First-principles data

When C5H11NO2 (No. 14) (4 GPa) is calculated with DD-PBE0, the calculated minimum direct band gap is 9.532 eV. We ran HSE06 on HgCdZn3SeTe4 (No. 6) ([010] axis strained by +3%, remaining dimensions unchanged) and found that its calculated minimum direct band gap is 0.743 eV. We ran PBEsol on CoPSe (P21/c) (at 3 GPa) (remark: doubtful: the gap is so narrow that the bands may be crossed or inverted) and found that its calculated minimum direct band gap is 0.662 eV. We ran HSE06+D3 on AlGa3TeSe3 (No. 156) (4 GPa) and found that its calculated minimum direct band gap is 1.556 eV and its orientationally averaged effective hole mass (harmonic average) is 0.270 mₑ. When PbLa2BaO6 (No. 148) is calculated with TASK, the calculated minimum direct band gap is 3.693 eV. When BaCdSeTe (R3m) (on the lattice of BaSrSeTe) is calculated with r2SCAN, the calculated minimum direct band gap is 1.424 eV. We ran HSE06+D3 on C3H9ClSi (No. 11) ((100) biaxial strain, ε = +1%) and found that its calculated minimum direct band gap is 7.215 eV, its E_strained − E_unstrained is -0.050 meV/atom and its average of the two in-plane principal stresses (tension taken as positive) is 0.176 GPa. We ran GW (G0W0@r²SCAN) on CaSrSe4 (No. 125) (same cell size and shape as SrCaTe4) and found that its calculated minimum direct band gap is 2.961 eV and its median of the optical transition energies is 6.636 eV. When NaP3O8 (C2/m) is calculated with PBEsol, the calculated minimum direct band gap is 4.603 eV. We ran HSE06 on Al3GaMg2O8 (No. 160) ((10-10) biaxial strain, ε = -2.4%) and found that its calculated minimum direct band gap is 5.793 eV, its E_strained − E_unstrained is 14.54 meV/atom and its average of the two in-plane principal stresses (tension taken as positive) is -10.16 GPa. We ran HSE06 on Mg2CaBN3 (No. 139) and found that its calculated minimum direct band gap is 1.666 eV. When defect chalcopyrite HgGa2S4 (I-4) is calculated with PBEsol, the calculated minimum direct band gap is 1.605 eV. Measurements on HgGa2S4 (I-4) find a smallest direct gap of 2.85 eV (single crystal, 300 K, approximate, onset of direct transitions, Schottky barrier photosensitivity spectrum). We ran sX-LDA on PbC2O4 (C2/c) and found that its calculated minimum direct band gap is 4.108 eV. When Al2SSe2 (No. 109) is calculated with BLYP, the calculated minimum direct band gap is 2.705 eV. When In2CdGeP4 (No. 121) (same cell size and shape as CdIn2GeAs4) is calculated with evGW@r²SCAN, the calculated minimum direct band gap is 0.821 eV. We ran SCAN on Al2CuAgS4 (No. 121) ((001) biaxial strain, ε = +0.5%) and found that its calculated minimum direct band gap is 1.773 eV. When HgCd2Mg3Te6 (No. 8) ([100] axis strained by +3%, remaining dimensions unchanged) is calculated with r2SCAN, the calculated minimum direct band gap is 1.276 eV. We ran HSE06 on Cd2HgSe3 (P3m1) and found that its calculated minimum direct band gap is 0.456 eV. We ran HSE06@PBE on Sn5Ge3O8 (P4mm) (+2.4% biaxial strain in the (001) plane) and found that its calculated minimum direct band gap is 1.976 eV. We ran HISS on Sn2Zr2S7Se (No. 156) and found that its calculated minimum direct band gap is 2.251 eV. We ran rev-vdW-DF2 on monoclinic zirconia (ε_[001] = -4.5%, uniaxial) and found that its calculated minimum direct band gap is 4.001 eV. In experiments on unstrained ZrO2 (monoclinic, P21/c), the smallest direct gap is 5.3 eV (electron energy loss spectroscopy). We ran N12 on La2C2P4ClF (No. 6) and found that its calculated minimum direct band gap is 0.625 eV. We ran B3PW91 on CuGaTeS (Cc) (+2% biaxial strain in the (001) plane) and found that its calculated minimum direct band gap is 1.827 eV. When HfGeO4 (hafnium germanate) (No. 8) is calculated with GW (G0W0@PBEsol), the calculated minimum direct band gap is 5.151 eV.